zinc sulfide (ZnS) [P6₃mc, No. 186] by DFT-HSE06 → calculated energy gap 3.40 eV [measured: ZnS (phase not stated): band gap = 3.6 eV (300 K)]
Ag1 Au1 Pd8 [P2/m, No. 10], lattice parameters set to Cu₈AgAu values by DFT-r2SCAN → average nearest-neighbor distance 2.585 Å, mean distance between the palladium site and the 12 closest atoms 2.629 Å
Ag2SbGaTe4 [C2] by DFT-r2SCAN → formation enthalpy -0.13 eV/atom
Sr2NiPt3Si4 [P-4m2] by DFT-PBEsol → calculated energy gap 0.00 eV
rock salt gallium telluride by LAK → electronic DOS in a window of about ±0.2 eV centered on the Fermi energy 0.419 states/eV per atom, ⟨vF⟩ 10.89 10⁵ m/s
Ba1 Li2 O4 Sn1 [I4̄2m, No. 121] by DFT-PBEsol → Voigt–Reuss–Hill shear modulus 31.54 GPa, E_Hill 82.96 GPa, elastic tensor component C11 139.7 GPa, elastic tensor component C12 54.52 GPa, elastic tensor component C13 48.83 GPa
Mg1 Mo2 N4 Zn1 [P3̄m1, No. 164] by PBEsol+DMFT → long-time d-shell moment in the paramagnet (maximum over sites) 0.000 μB, maximum instantaneous local moment of a d shell 1.654 μB
Mo3 S12 W1 [Cm, No. 8] by LC-ωPBE → calculated energy gap 5.76 eV
Ba1 O8 P2 Se1 [C2/m, No. 12], ε_biax = -4.5% in the (001) plane, all other strains zero by LAK → calculated Eg (direct) 3.558 eV
Te4 V5 [I4/m, No. 87], +0.75% [001]/[110] shear strain by DFT-PBEsol → average nearest-neighbor distance 2.623 Å, shortest bond length from Te to its first coordination sphere 2.733 Å, d_max from Te to its first coordination shell 2.807 Å
S3 Sr2 [P1̄, No. 2] by AFQMC → energy of cohesion 4.286 eV/atom
Cu1 Ta2 W2 [I4/mmm, No. 139] by DFT-PBEsol → cell volume per atom 15.7 Å^3/atom
Ru1 Ta7 [I4/mmm, No. 139] by LDA (VWN) → electronic DOS in a window of about ±0.2 eV centered on the Fermi energy 0.857 states/eV per atom
Te [R-3], at 1.5 GPa by r2SCAN+D3(BJ) → cell volume per atom 32.5 Å^3/atom [measured: Te (P3221) at ambient pressure: volume = 33.77 Å³/atom (diffraction)]
Ba2 Bi1 Pb1 S6 [P4/mmm, No. 123] by DFT-r2SCAN → electronic DOS in a window of about ±0.2 eV centered on the Fermi energy 0.459 states/eV per atom
Ba1 O4 Ru1 [I4₁/amd, No. 141], lattice parameters set to CaRuO₄ values by DFT-HSE06 → average nearest-neighbor distance 1.836 Å, mean distance between the barium site and the 8 closest atoms 2.508 Å